LiBe2AlS4 [I-4]
functional: r2SCAN meta-GGA
ΔE_f: -1.31 eV per atom

LiBaP [P4/nmm]
functional: r²SCAN+rVV10
ΔE_f: -1.12 eV per atom

Y5S7 [C2/m]
functional: r2SCAN meta-GGA
ΔE_f: -2.40 eV per atom

SrRhSn2 [Cmcm]
functional: r2SCAN meta-GGA
ΔE_f: -0.69 eV per atom

SrRu2Sb2 [I4/mmm]
functional: DFT (PBEsol)
ΔE_f: -0.41 eV per atom

ScOBr [Cmcm]
functional: r²SCAN+D4
ΔE_f: -3.08 eV per atom

CrB-type HfAl
functional: BEEF-vdW
ΔE_f: -0.40 eV per atom
experiment: formation enthalpy = -79.79 kJ/mol (direct synthesis calorimetry)

Sc2RuAg3 [P4/mmm]
functional: r2SCAN meta-GGA
ΔE_f: -0.36 eV per atom